Computed values

SrPbO3 (R-3c)
functional: hybrid DFT (HSE06)
calculated minimum direct energy gap: 1.234 eV
measured: SrPbO3 (Pnma): band gap 1.76 eV (optical)